HSE06 gives Ge4Te3S [R3m] a computed band gap of 0.35 eV.
r²SCAN predicts that wurtzite-derived orthorhombic zinc tin nitride [Pna21] has a computed band gap of 0.54 eV.
HSE06 predicts that Zn2GeS4 [I-4] has a computed band gap of 3.10 eV.
DD-RSH-CAM with spin-orbit coupling predicts that Li2Ba4Cd3As6 [Cmcm] has a computed band gap of 0.98 eV.
GW (G₀W₀@HSE06) predicts that Ag2CuAsS4 [I-4] (start: HSE06) has a computed band gap of 1.39 eV.
HSE06 predicts that BaZn3ScGaO7 [P63mc] has a computed band gap of 4.15 eV.
HSE06 gives silver tetrathiophosphate [Pmn21] a computed band gap of 2.32 eV. In the lab, it shows an optical gap of 2.43 eV (at room temperature, by diffuse reflectance).
r²SCANh predicts that Mg8Hg8Si16SbAs31 [P1] has a computed band gap of 1.56 eV.
HSE06 predicts that GaAlAsP [I212121] has a computed band gap of 2.14 eV.
r²SCAN predicts that LuBi7Sb8O32 [C2] has a computed band gap of 3.44 eV.
HSE06 predicts that YSb3Te6 [P21/m] has a computed band gap of 0.71 eV.
HSE06 predicts that SrPd3O6 [Cmmm] has a computed band gap of 1.03 eV.
an optimally tuned hybrid predicts that orthorhombic CaTiO3 [Pnma] has a computed band gap of 4.28 eV. In the lab, it shows a band gap of 3.51 eV (powder, 295 K, UV-vis).
r²SCAN gives BaBi3Fe3TiO12 [R3] a computed band gap of 1.79 eV.
DD-r²SCANH with spin-orbit coupling predicts that Hf3TiO8 [I-42m] has a computed band gap of 5.76 eV.
HSE06 predicts that CsCuTe3 [C2/c] has a computed band gap of 0.88 eV.
HSE06 gives Ag2AlBS4 [I-4] a computed band gap of 3.24 eV.
HSE06 predicts that AgGaS2 [Pna21] has a computed band gap of 2.38 eV. Experimentally, AgGaS2 (Pna21) has a band gap of 2.7 eV (nanostructure, 295 K, optical absorption).
GW (G₀W₀@r²SCAN) predicts that MgZn2Te3 [Cc] (start: r²SCAN) has a computed band gap of 2.93 eV.
HSE06+D3 predicts that Bi2Se3 [Pnma] has a computed band gap of 1.42 eV. When Bi2Se3 (rhombohedral, R-3m) is measured, the band gap is 0.3 eV (single crystal).
HSE06 predicts that AgIn3Sb2Te2 [P-4m2] has a computed band gap of 0.44 eV.
r²SCAN+rVV10 predicts that KYTe2 [R-3m] has a computed band gap of 1.60 eV.
r²SCAN gives ErNi4P2 [P42/mnm] (remark: 4f levels left out) a computed band gap of 0.00 eV.
HSE06 predicts that Hg2Cd2ZnTe5 [I-4m2] has a computed band gap of 0.81 eV.
r²SCAN predicts that Ca2Au15Sn2 [R-3m] has a computed band gap of 0.00 eV.
HSE06 predicts that In2GeTe [P-4m2] has a computed band gap of 0.50 eV.
r²SCAN predicts that Ta2Nb2Ru [R-3m] has a computed band gap of 0.00 eV.
HSE06 predicts that Ba2TeF2 [I4/mmm] has a computed band gap of 3.20 eV.
HSE06 predicts that Mg2HgSe3 [Cc] has a computed band gap of 2.20 eV.
HSE06 predicts that AcGaO3 [Pm-3m] has a computed band gap of 5.05 eV.
r²SCAN gives Sr3Ag8 [Immm] a computed band gap of 0.00 eV.
HSE06 predicts that SnGe7F32 [I-43m] has a computed band gap of 7.18 eV.